Calculated properties

Ca2Sn3O8 in C2/m by DFT-r2SCAN => cell length a 11.39 Å, lattice parameter b 6.364 Å, lattice constant c 5.347 Å, mass per unit volume 5.166 g/cc, average nearest-neighbor distance 2.103 Å, conventional unit-cell parameter β 110.6 deg
In$_{2}$AlB$_{2}$N$_{5}$ in Cm by DFT-r2SCAN => cell length a 9.728 Å, lattice parameter b 2.998 Å, lattice constant c 7.689 Å, mass per unit volume 5.755 g/cc, average nearest-neighbor distance 1.748 Å, conventional unit-cell parameter β 116.3 deg
Pd$_{5}$Ag$_{4}$ in I4/mmm by DFT-r2SCAN => cell length a 8.507 Å, lattice constant c 3.957 Å, mass per unit volume 11.17 g/cc, average nearest-neighbor distance 2.802 Å
CaFe$_{2}$Si$_{2}$ in I4/mmm by DFT-PBEsol => cell length a 3.886 Å, lattice constant c 9.847 Å, mass per unit volume 4.645 g/cc, average nearest-neighbor distance 2.418 Å, shortest Fe–neighbor distance in the first coordination shell 2.263 Å, maximum distance from Fe to its first-shell neighbors 2.263 Å [lab value: a = 3.939 Å (powder X-ray diffraction)]